When cubic Zr3TiNi4Ge4 (space group #215) is calculated with PBE0, the GH is 92.52 GPa, the Hill Young's modulus EH is 231.7 GPa, the highest zone-center phonon frequency of the computed cell is 271.7 cm⁻¹, the alloy formation enthalpy from the F-43m parent compounds TiNiGe and ZrNiGe is 15.30 meV atom⁻¹, the isotropic Poisson ratio (VRH) is 0.252 and the longitudinal wave velocity of the polycrystalline aggregate is 6.200 km s⁻¹.
When a (11-20)-oriented surface of trigonal SrYAu2Zn2 (space group #164) (slab thickness = 4.5 Å) is calculated with PBEsol (remark: doubtful), the near-Fermi-level density of states (DOS, window half-width ≈ 0.2 eV) is 0.812 states/eV per atom.
When Be2Nd2SiO7 (space group P-421m) is calculated with r²SCAN, the maximum site-projected spin moment is 2.680 μB.
We ran PBEsol+SOC on a (101)-oriented surface of tetragonal triuranium silicide (slab thickness = 9.7 Å) and found that its near-Fermi-level density of states (DOS, window half-width ≈ 0.2 eV) is 2.753 states/eV per atom.
We ran SCAN on monoclinic MgAgInSeS2 (space group #8) and found that its calculated band gap Eg is 0.90 eV.
We ran HSE06 on monoclinic MgHgZnCdS4 (space group #6) and found that its average volume per atom is 23.4 Å^3/atom.
We ran HSE06 on rhombohedral Cs3GaF6 (space group #148) and found that its a-axis lattice constant is 6.782 Å and its cell length c is 15.97 Å.
We ran LDA on a (11-20)-oriented surface of rhombohedral InGa2B2P5 (space group #160) (slab thickness = 7.3 Å) and found that its ionisation energy is 5.33 eV.
We ran PBEsol on tetragonal Sc5AuAl4 (space group #123) and found that its average volume per atom is 18.8 Å^3/atom.
We ran HSE06 on a (101)-oriented surface of tetragonal Co5CuGa4 (space group #123) (slab thickness = 11.1 Å) (remark: doubtful: it includes the strain energy of another functional's geometry) and found that its surface energy is 1.12 J/m^2.
When Ti12Zn2AlGa (space group Fm-3) is calculated with r²SCAN, the formation energy per atom is -0.21 eV atom⁻¹.
We ran HSE06 on a (010)-oriented surface of monoclinic ThZrTiO6 (space group #8) (slab thickness = 3.9 Å) and found that its CBM depth below vacuum is 2.29 eV.
We ran HISS on the (100) surface of Cd3Hg2S4Se (space group I-4m2) (6.3 Å film) and found that its calculated band gap Eg is 2.17 eV.
When monoclinic cadmium germanium phosphide (CdGeP2) (space group #8) is calculated with HSE06, the calculated band gap Eg is 0.00 eV. In experiments on CdGeP2 (I-42d), the band gap is 1.7 eV (single crystal, absorption edge and electroreflectance).
We ran r²SCAN on the (010) surface of Ga2Al2NP3 (space group Cm) (7.3 Å film) and found that its ionisation energy is 5.75 eV.
We ran PBEsol on the (100) surface of LaNiGa3 (space group I-4m2) (4.2 Å film) and found that its near-Fermi-level density of states (DOS, window half-width ≈ 0.2 eV) is 0.616 states/eV per atom.
When a neutral Sc interstitial in YScO3 (space group R-3) (40-atom cell, from the pure elements) is calculated with r²SCAN (remark: doubtful), the formation enthalpy is 2.49 eV.
When the Cr_Ge defect in hexagonal Y5Ge3 (space group #193) (site fraction 1/12) is calculated with PET-OMat-S (machine-learned potential), the substitution energy E_sub is 3.71 eV.
When a (110)-oriented surface of tetragonal IrNi4Zn5 (space group #123) (slab thickness = 8.3 Å) is calculated with LDA (remark: doubtful: it includes the strain energy of another functional's geometry), the surface energy is 2.42 J/m^2.
We ran optB88-vdW on an ultrathin sheet of trigonal Nb2CSTe (space group #156) (2-layer slab) (remark: doubtful) and found that its WF is 6.03 eV.
When a sheet of ZrSeTe (space group Cm) (1 layer) is calculated with HSE06+D3(BJ), the calculated band gap Eg is 0.29 eV.
When a (10-10)-oriented surface of hexagonal Y3CBi (space group #194) (slab thickness = 5.8 Å) is calculated with PBEsol, the near-Fermi-level density of states (DOS, window half-width ≈ 0.2 eV) is 0.972 states/eV per atom.
When a (110)-oriented surface of orthorhombic ZrAuGa (space group #62) (slab thickness = 5.2 Å) is calculated with PBEsol, the surface energy is 1.67 J/m^2.
We ran revTPSS on the As_P defect (site 1 of 2) in trigonal Al3P2Sb (space group #156) (site fraction 1/18) (remark: doubtful: it includes the strain energy of another functional's geometry) and found that its substitution energy E_sub is 0.17 eV.